Simulation summary

BaMnO₃ (barium manganese oxide) (Pm3̄m) by RPBE => largest spin moment on one atom 2.494 μB [experiment: BaMnO3 (hexagonal, P63/mmc): ordered moment 3 μB (for Mn, 1.8 K)]
HfTiB₂ (hafnium titanium boride) (P2₁/m), under biaxial strain of +1% in the (001) plane by PBE => longest distance from B to its first shell of neighbours 1.869 Å, strain normal to the (001) plane -0.507 %
As1 Ga1 In1 P1 (Pm), under biaxial strain of +3% in the (100) plane by PBEsol => longest distance from In to its first shell of neighbours 2.661 Å, strain normal to the (100) plane -1.573 %
Cd1 Ge2 Mg1 O4 (P4mm) by PBE => hole mass (harmonic mean over directions) 0.977 m_e
B4 MgO by r²SCAN+D3(BJ) => volume 12 Å³/atom [experiment: MgO (Fm-3m): volume 9.34 Å³/atom (diffraction)]
Ta2GaAl (Pmmm), -1.5% biaxial strain in the (001) plane by SevenNet-0 (machine-learned potential) (remark: doubtful: it relaxed to a cell whose proportions differ from the given one's by over 8%) => energy relative to the unstrained cell 2.133 meV/atom, mean in-plane stress, positive in tension -1.130 GPa
Pb₂TiSnO₆ (lead titanium tin oxide) (I4/m), under biaxial strain of +0.5% in the (110) plane by LDA => energy relative to the unstrained cell 0.543 meV/atom, mean in-plane stress, positive in tension 1.712 GPa
stishovite (SiO₂) by PBEsol => mean electronic relative permittivity 3.466, long-wavelength refractive index (mean over directions) 1.862, birefringence (extraordinary less ordinary index) 0.048 [experiment: refractive index 1.815 (stishovite, at 589 nm, mean over directions), size of the birefringence 0.027 (stishovite, at 589 nm); SiO2 (amorphous): electronic permittivity 2.15 (high-frequency dielectric constant)]
Au2O3 (Fdd2), +0.8% uniaxial strain along [001] by PBEsol => lattice constant a 10.44 Å, lattice constant b 12.79 Å, lattice constant c 3.941 Å, density 11.15 g/cm³, mean distance to the nearest neighbour 1.979 Å, shortest distance from Au to its first shell of neighbours 1.959 Å [experiment: Au2O3 (Fdd2): a = 10.52, b = 12.827, c = 3.838 Å (diffraction, on the paper's own axes); unstrained Au2O3 (Fdd2): density 11.33 g/cm³]
SnWO₅ (tin tungsten oxide) (Amm2) by PBEsol => volume 14 Å³/atom
ReMoO₆ (rhenium molybdenum oxide) (Cmmm) by r²SCAN => density of states within about 0.4 eV of the Fermi level 0.209 states/eV per atom
SrZnF₄ (strontium zinc fluoride) (P4/mmm) by LDA (remark: doubtful) => hole mass (harmonic mean over directions) 1.790 m_e